First-principles data

| Formula | Symmetry | Method | r2SCAN-calculated ε_inf | measured |
|---|---|---|---|---|
| AgC2O2 | C2/m | r²SCAN | 4.25 | - |
| CsCuS | Cmcm | r²SCAN | 4.02 | - |
| Rb2NbO3(OH) | P1 | r²SCAN | 3.18 | - |
| vacancy-ordered double perovskite cesium hexachlorozirconate | - | r²SCAN | 2.80 | - |
| Ba2GeS3F2 | Pnma | r²SCAN | 3.97 | - |
| SrGa2Br6 | Pnma | r²SCAN | 3.44 | - |
| Hg2GeSe4 | I-4 | r²SCAN | 9.43 | - |
| NaAlO2 | Pna21 | r²SCAN | 2.49 | - |
| Ca2IClF2 | P4mm | r²SCAN | 3.29 | - |
| O3-NaScO2 | R-3m | r²SCAN | 3.56 | - |
| hexagonal bismuth(III) phosphate | P3_121 | r²SCAN | 3.41 | - |
| β-silicon nitride | P6_3/m | r²SCAN | 4.00 | electronic permittivity 4 |
| silver antimony sulfide | Cmc2_1 | r²SCAN | 10.40 | - |
| SiAsCl2 | C2/m | r²SCAN | 4.01 | - |
| chalcopyrite CuAlS2 | I-42d | r²SCAN | 6.00 | - |
| calcium tin oxide | Cmcm | r²SCAN | 3.92 | - |